Formula, Symmetry, System, Method, Volume [Å³ per atom], expt.
MoRu3Al2, P4/mmm, -, SevenNet-l3i5 (machine-learned potential), 14.3, -
A15 niobium-germanium, -, under uniaxial strain of +1.5% in the [110] direction, r²SCAN, 17.1, unstrained Nb3Ge (Pm-3n): volume 17.25 Å³/atom (diffraction)
PbCa2I6, No. 12, -, LDA, 38.3, -
Sn3CaO4, No. 190, -, r2SCAN+D3(BJ)-ATM, 16.9, -
lonsdaleite germanium, -, ε_biax = +1.2% in the (11-20) plane, GFN1-xTB (tight binding), 24.7, unstrained Ge (Fd-3m): volume 22.63 Å³/atom (diffraction)
Ir5Mo, No. 65, -, GGA-PBEsol, 14.2, -
Al2Ga2P2BiSb, No. 25, -, LAK, 26.2, -
IrPtAl2, Cmmm, -, HSEsol, 13.6, -
AgAuS, P21/m, -, HSE, 24.6, -
Zr2Ag3Ge, Pmm2, -, N12, 18.1, -
palladinite (palladium monoxide), -, -, OFR2, 12.4, volume 12.23 Å³/atom (diffraction)
AuScS2, No. 166, -, HSE, 23.0, -
TiZrGe2O8, No. 71, pressure: 5 GPa, HSE, 10.2, -
Sr3BaO4, No. 221, ε_biax = -1% in the (001) plane, SevenNet-0 (machine-learned potential), 18.7, -
YAlF6, Fm-3m, -, PET-MAD-S 1.6 (machine-learned potential), 15.8, -
InAlSe2, No. 8, -, HSE, 23.3, -
HgNaCsS2, No. 119, -, TPSS, 29.1, -
W2CuNi, P4/mmm, -, TM, 13.4, -
MgAgAs-type SnAuSc, -, under uniaxial strain of -2% in the [001] direction, r²SCAN, 22.4, unstrained SnAuSc (F-43m): volume 22.04 Å³/atom (diffraction)
AuAgBaF6, No. 5, -, vdW-DF3-opt1, 16.8, -
Ba2AuIn3, Cm, -, r2SCAN+SOC, 30.9, -
Lu2C3N6, No. 12, -, optB88-vdW, 12.1, "Lu2C3N6 (R32): volume 15.16 Å³/atom (293 K, diffraction)"
Au2AgLa, No. 139, -, LDA, 21.1, -
orthorhombic germanium monosulfide, No. 62, under uniaxial strain of -0.8% in the [001] direction, rVV10, 22.1, unstrained GeS (Pnma): volume 20.54 Å³/atom (diffraction)
Zn2Hf, No. 164, -, optB86b-vdW, 16.5, Zn2Hf (Fd-3m): volume 16.34 Å³/atom (diffraction)
GaIn3P2As2, No. 156, -, MS2, 25.6, -
CdPb6STe6, No. 160, ε_biax = +0.75% in the (0001) plane, GFN1-xTB (tight binding), 29.0, -
PbSnMg6NF, No. 216, -, LDA, 17.2, -
Cu3V, No. 139, -, HSE, 12.1, -
Al2GaInN4, No. 12, pressure: 2.5 GPa, BEEF-vdW, 9.8, -
Cd2Hg3Te5, I-4m2, -, GGA-PBEsol, 34.4, -
AuMgSrSi2, No. 119, -, r2SCAN+D3(BJ)-ATM, 20.2, -